First-principles data

HfIn₂Si₂Ta (P3̄m1, No. 164) by SevenNet-0 (machine-learned potential) -> second-order elastic constant C11 111.5 GPa, second-order elastic constant C12 171.5 GPa, second-order elastic constant C13 92.90 GPa, second-order elastic constant C33 201.9 GPa, second-order elastic constant C44 0.09 GPa
MgO₂Zn (Imma, No. 74) by PBEsol -> formation energy per atom -2.11 eV atom⁻¹
Cu₂GaInO₅ (P6₃/mmc, No. 194) by PBE -> mass density 5.978 g/cm^3, average nearest-neighbour interatomic distance 1.989 angstrom, unit-cell parameter a 3.407 angstrom, cell parameter along the c axis 21.64 angstrom, avg. NN distance at the Cu site (4 neighbors) 2.004 angstrom
rock-salt HgTe (Fm3̄m, No. 225) by LDA -> V/N 26.4 Å³ per atom [experiment: HgTe (F-43m): volume = 33.70 Å³/atom (diffraction)]
HfO₆Pb₂Ti (P4/mmm, No. 123) by LDA -> direction-averaged hole mass m_h (harmonic mean) 0.412 m₀
BaF₆Ge (R3̄m, No. 166), ε_biax = +2.4% in the (0001) plane, all other strains zero by TPSS -> calculated E_g 6.07 eV
MgO₆Sn₅ (P4mm, No. 99), (001)-plane biaxial strain: +1.6% by LDA -> calculated smallest valence-to-conduction band gap at the same k-point 1.373 eV
Co₂CuI₆, two-dimensional structure by PBE (remark: doubtful) -> density of states at the Fermi level 0.747 states/eV per atom, spin polarisation near the Fermi level 71.81 %, largest local spin magnetic moment μ_spin 0.681 Bohr magnetons
In4GaAl3N8 (Cm) by SCAN -> V/N 13.0 Å³ per atom
HfNb₅ (P2/m, No. 10) by PBE -> avg. NN distance at the Hf site (14 neighbors) 3.109 angstrom
GeSiSn₂ (P3m1, No. 156) by HSE06 -> calculated E_g 0.31 eV
Ag2Ga3Al3 (P-4m2) by PET-MAD-S 1.6 (machine-learned potential) -> V/N 16.5 Å³ per atom